{"compound": "In₂Sc₂Cd₂O₇N", "space_group": "Pm", "system": "middle pair", "method": "DFT-PBEsol", "net spin magnetisation per cell [Bohr magnetons]": 2, "maximum atom-resolved spin moment [Bohr magnetons]": 0.542, "pairwise interaction energy ΔE_int (positive = repulsive) [eV]": 0.110}
{"compound": "Cs2InBiBr5Cl", "space_group": "I4mm", "method": "DFT-PBE", "mass density [g/cm^3]": 4.051, "mean NN distance [Å]": 3.114, "lattice parameter a [Å]": 8.471, "unit-cell edge length c [Å]": 11.71, "mean Cl–neighbor distance (2 nearest neighbors) [Å]": 2.853, "mean Br–neighbor distance (2 nearest neighbors) [Å]": 2.997}
{"compound": "Cs₂Pb₂Cl₃Br₃", "space_group": "Amm2", "method": "DFT (LDA)", "electron effective mass m* [m0]": 0.24}
{"compound": "PNbS₄", "space_group": "I4̄", "system": "(100) surface, 5.6 Å film", "method": "DFT-PBE", "remark": "doubtful: the cells may differ in a second way, such as a distortion that only some of them made, so their differences needn't come from the stated change", "EA [eV]": 4.72}
{"compound": "InGa₃Se₂S₂", "space_group": "P3m1", "system": "S_{Se}⁰ defect (next to 3 In), 32-atom cell", "method": "PBE+D3(BJ)", "average outward breathing displacement of the defect's nearest neighbours [Å]": -0.015, "maximum host-atom displacement [Å]": 0.019}
{"compound": "Ge2HfSiN4O2", "space_group": "P1", "method": "DFT-PBEsol", "electron effective mass m* [m0]": 0.44}
{"compound": "Sr2PbO4-type Cd₂SnO₄", "method": "DFT (LDA)", "V/N [Å^3/atom]": 12.4, "experiment": "volume = 12.51 Å³/atom (diffraction)"}
{"compound": "Al₆PAs₅", "space_group": "Pm", "method": "WC", "remark": "doubtful", "electron effective mass m* [m0]": 0.38}